Calculated properties

Compound  Symmetry  System  observed  Method  Remark  Result
ordered W₀.₂₅Mo₀.₇₅S₂  Imm2  -  -  MACE-MPA-0+D3(BJ) (machine-learned potential)  -  lowest optical-branch frequency at the BZ center (negative for an imaginary mode) 22.52 1/cm
D019 YAl3  P63/mmc  -  -  DFT-r2SCAN  doubtful  density of electronic states g(E) within roughly 0.2 eV on either side of the Fermi level 0.278 states/eV per atom
Ba2ZrTiO6  P4/mmm  -  Ba2ZrTiO6 (alloy, Pm-3m): band gap 3.3 eV (diffuse reflectance)  DFT (LDA)  -  calculated energy band gap 2.1 eV
WSe₃  P4/ncc  -  -  PET-MAD-S 1.6 (machine-learned potential)  without LO-TO splitting  highest phonon wavenumber at q = 0 (without LO–TO splitting) 343 1/cm
Cu2ZnSnSe4  I-42m  +1.5% biaxial strain in the (100) plane, other dimensions held  unstrained Cu2ZnSnSe4 (I-4): highest zone-centre phonon 236 cm⁻¹ (powder, Raman)  DFT-PBE  without LO-TO splitting  highest phonon wavenumber at q = 0 (without LO–TO splitting) 205 1/cm
Pb₂SnTiO₆  R3m  -  -  DFT-r2SCAN  -  direction-averaged hole mass m_h (harmonic mean) 0.771 m₀
SrFeO₂  P4/mmm  -  volume 13.84 Å³/atom (diffraction)  r2SCAN+rVV10  -  V/N 13 Å³ per atom
PdAuAg₆  P4/mmm  -0.8% equibiaxial strain in (001)  -  DFT (LDA)  -  calculated energy band gap 0.0 eV
wurtzite SiC  -  +2.4% equibiaxial strain in (101̄0)  SiC (6H, P63mc): hole mass 1 m_e (p-type, Hall measurements)  GFN1-xTB (tight binding)  -  direction-averaged hole mass m_h (harmonic mean) 1.012 m₀; energy relative to the unstrained structure 18.01 meV atom⁻¹; average in-plane normal stress (+ tensile, − compressive) 10.30 GPa
ordered GaSe₀.₅S₀.₅  -  sheet, uniaxial strain of -1% parallel to the shortest primitive vector  -  PET-OMat-S (machine-learned potential)  -  energy relative to the unstrained structure 0.707 meV atom⁻¹; 2D uniaxial stress σ (positive in tension) -0.734 N/m
Li₈SnO₆  R3̄  -  -  DFT-PBEsol  -  electron effective mass 0.61 m₀
SrCd₂PAs  P4mm  -  -  DFT-r2SCAN  -  density ρ 4.963 g/cm³; mean NN distance 2.727 Å; lattice parameter a 4.421 Å; unit-cell parameter c 7.162 Å; mean Cd-site bond distance (CN = 8) 2.938 Å
Be2Os  P63/mmc  on the lattice of Be2Fe  -  DFT-PBEsol  -  mean NN distance 2.174 Å; mean Os-site bond distance (CN = 16) 2.447 Å
La₂ScAlO₆  R3̄  (0001)-plane biaxial strain: +1.6%, cell clamped out of plane  -  DFT-PBEsol  -  static dielectric constant ε_0 37
Ti2TaVSi4  Pmmm  -  -  DFT (LDA)  doubtful: it includes the strain energy of another functional's geometry  formation enthalpy -0.5 eV atom⁻¹
Cd7ZnS4Te4  R3m  +3% uniaxial strain along [0001]  -  DFT-PBEsol  -  lattice parameter a 4.267 Å; unit-cell parameter c 87.81 Å; density ρ 5.365 g/cm³; mean NN distance 2.605 Å; shortest Zn–neighbor distance in the first coordination shell 2.334 Å; longest Zn–X distance (X = first-shell neighbor) 2.538 Å
YSc₅In₂N₈  R3m  uniaxial strain ∥ [112̄0]: +4.5%  -  SevenNet-l3i5+D3(BJ) (machine-learned potential)  -  energy relative to the unstrained structure 20.29 meV atom⁻¹; longitudinal stress in uniaxial tension (+) or compression (−) 11.73 GPa
Ba₃CdCrO₆  R3̄c  -  -  PBE+U  -  highest spin magnetic moment among all atomic sites 2.050 μB
LaB3O6  C2  -  -  DFT-PBEsol  -  electron effective mass 1.64 m₀
ordered SrZr₀.₅Ti₀.₅O₃  Fm3̄m  -  -  PBEsol+U  -  ΔE relative to P4/mmm -13.66 meV atom⁻¹
Zr₂NbRu₃Si₃  Amm2  -  -  DFT-PBEsol  -  density ρ 8.039 g/cm³; mean NN distance 2.538 Å; lattice parameter a 3.678 Å; lattice parameter b 11.22 Å; unit-cell parameter c 6.633 Å; mean Nb-site bond distance (CN = 11) 2.833 Å
HfS2  -  sheet, +2.25% biaxial strain in its plane  -  DFT-PBE  -  lowest optical-branch frequency at the BZ center (negative for an imaginary mode) 135.0 1/cm
DyMo2Co10  Immm  -  -  DFT-PBE  -  V/N 13 Å³ per atom
ordered CoPdSi₀.₅Ge₀.₅  P6̄m2  -  -  PET-OMat-S (machine-learned potential)  not the ground state  second-order elastic constant C11 92.79 GPa; second-order elastic constant C12 335.7 GPa; second-order elastic constant C13 99.09 GPa; second-order elastic constant C33 271.7 GPa; second-order elastic constant C44 33.76 GPa
Cu₂NiIn  F4̄3m  10 GPa  -  DFT-r2SCAN  -  V/N 13 Å³ per atom
Sn₃SSe₅  -  sheet  -  DFT-r2SCAN  -  direction-averaged hole mass m_h (harmonic mean) 0.404 m₀
ordered Al₀.₅Ga₀.₅Sb  P4̄m2  -  -  PBEsol+D3  -  V/N 28 Å³ per atom
Hf3Nb3Al6C10  P-3m1  -  -  DFT-PBEsol  -  density ρ 7.235 g/cm³; mean NN distance 2.102 Å; lattice parameter a 3.287 Å; unit-cell parameter c 26.89 Å; mean Nb-site bond distance (CN = 6) 2.294 Å
SnS₂  -  sheet  -  DFT-r2SCAN  -  electron affinity 5.2 eV
Pb3ZrSn2O9  P-3m1  -  -  SevenNet-0 (machine-learned potential)  -  V/N 14 Å³ per atom
ZrNb₅CN₅  P4mm  -  -  MACE-MPA-0 (machine-learned potential)  -  second-order elastic constant C44 44.50 GPa
ordered Hf₀.₅Ti₀.₅N  Pmmn  -1.5% equibiaxial strain in (001)  -  DFT-PBEsol  -  longest Ti–X distance (X = first-shell neighbor) 2.196 Å; out-of-plane strain ε_⊥ for the (001) orientation 1.038 %